First-principles data

Compound & Symmetry & System & Method & Remark & Result & experiment \\
\hline
Sr$_2$Ag$_2$CoO$_2$S$_2$ & I4/mmm, tetragonal & - & MACE-MPA-0 (machine-learned potential) & - & Hill shear modulus 30.53 GPa; Hill Young's modulus E$_H$ 77.67 GPa; C11 106.9 GPa; C12 55.35 GPa; C13 32.01 GPa; C33 74.70 GPa & - \\
InAl$_3$SbAs$_3$ & P3m1, trigonal & - & r2SCAN & - & lowest zone-center optical phonon frequency (negative if imaginary) 44.47 cm⁻¹ & - \\
Al$_3$BN$_2$P$_2$ & P$\bar{4}$m2, tetragonal & - & BEEF-vdW & - & volume 13 Å³/atom & - \\
Cu$_2$Pt$_3$ & P$\bar{3}$m1, trigonal & - & MACE-MPA-0 (machine-learned potential) & - & volume 15 Å³/atom & - \\
ZrPtSi & F$\bar{4}$3m, cubic & - & r2SCAN & - & volume 19 Å³/atom & ZrPtSi (Pnma): volume 16.17 Å³/atom (295 K, diffraction) \\
Zn2PbSiN4 & Pm & - & PET-OMAD-S (machine-learned potential) & - & lowest zone-center optical phonon frequency (negative if imaginary) 67.91 cm⁻¹ & - \\
Al$_2$NP & Pmc2$_1$, orthorhombic & - & r2SCAN & - & E$_f$ -1.0 eV atom⁻¹ & - \\
magnesium hexafluorostannate & Fm$\bar{3}$m, cubic & pressure: 4 GPa & LC-ωPBE & - & computed band gap 13.8 eV & - \\
gallium monochloride & C2/m, monoclinic & shear strain of +3.6% between the [100] and [010] directions & optPBE-vdW & - & lowest zone-center optical phonon frequency (negative if imaginary) 50.78 cm⁻¹ & - \\
MgAg2SnS4 & I-4 & - & PBEsol & - & E$_f$ -0.6 eV atom⁻¹ & - \\
NiPt$_2$Pd & P4/mmm, tetragonal & - & r2SCAN-L & - & volume 14 Å³/atom & - \\
Ga$_4$AlInN$_4$SbP & Cm, monoclinic & - & SOGGA & doubtful: the cell and its end members may not have kept one structure & energy of mixing ΔE$_{mix}$ (reference states: Ga$_4$Al$_2$N$_4$SbP and Ga$_4$In$_2$N$_4$SbP, both in space group Cm) 35.27 meV per atom & - \\